Simulation summary

Task: estimate the PBEsol result for SiGe (P63/mmc) (-1.2% uniaxial strain along [11-20]).
Answer: unit cell dimension c 12.86 Å, ρ 3.935 g/cm³, mean nearest-neighbor separation 2.368 Å, minimum first-shell distance around Ge 2.393 Å, longest Ge bond length in the first coordination shell 2.473 Å and mean transverse normal strain 0.245 %

Task: estimate the PBEsol result for CaFe2PAs (I4mm, tetragonal) ([100] axis strained uniaxially by -3%).
Answer: unit cell dimension c 10.14 Å, ρ 5.782 g/cm³, mean nearest-neighbor separation 2.362 Å, minimum first-shell distance around P 2.156 Å, longest P bond length in the first coordination shell 2.186 Å and mean transverse normal strain 1.077 %

Q: What does PBEsol give for 2H-SiC (P63mc) (-1.2% biaxial strain in the (10-10) plane)?
A: The unit cell dimension c is 4.990 Å, the ρ is 3.279 g/cm³, the mean nearest-neighbor separation is 1.871 Å, the minimum first-shell distance around C is 1.871 Å, the longest C bond length in the first coordination shell is 1.880 Å and the (10-10) out-of-plane strain is 0.413 %.
As measured, unstrained SiC (2H wurtzite, P63mc) has a density of 3.2 g/cm³ (single crystal, X-ray density, X-ray diffraction). As measured, unstrained SiC (2H, P63mc) has a = 3.076, c = 5.058 Å.

Task: estimate the PBEsol result for Ga2Al2B3As7 (I-4m2, tetragonal) ([100] axis strained uniaxially by +1.2%).
Answer: unit cell dimension c 37.89 Å, ρ 4.753 g/cm³, mean nearest-neighbor separation 2.253 Å, minimum first-shell distance around Ga 2.395 Å, longest Ga bond length in the first coordination shell 2.402 Å and mean transverse normal strain -0.235 %

Task: estimate the rev-vdW-DF2 result for SnSSe (P-3m1, trigonal) (remark: doubtful).
Answer: unit cell dimension c 11.98 Å
As measured, it has c = 6.05 Å (CdI2 type (C6)).

Q: What does PBE give for HfSSe (R3m, rhombohedral) ([1-100] axis strained uniaxially by -1%)?
A: The unit cell dimension c is 18.34 Å, the ρ is 6.508 g/cm³, the mean nearest-neighbor separation is 2.597 Å, the minimum first-shell distance around Hf is 2.550 Å, the longest Hf bond length in the first coordination shell is 2.696 Å and the mean transverse normal strain is 0.222 %.

Task: estimate the r2SCAN result for β-Li2SO4 (P21/c, monoclinic) ([010] axis strained uniaxially by -2.25%) (remark: doubtful).
Answer: unit cell dimension c 8.280 Å and mean transverse normal strain 0.769 %
Measurements on Li2SO4 (P21/c) find c = 8.239 Å (diffraction, on the paper's own axes).

Task: estimate the LDA result for GeSi5N8 (I-4, tetragonal) ([110] axis strained uniaxially by +0.75%).
Answer: unit cell dimension c 6.484 Å, ρ 3.948 g/cm³, mean nearest-neighbor separation 1.743 Å, minimum first-shell distance around Ge 1.824 Å, longest Ge bond length in the first coordination shell 1.826 Å and mean transverse normal strain -0.196 %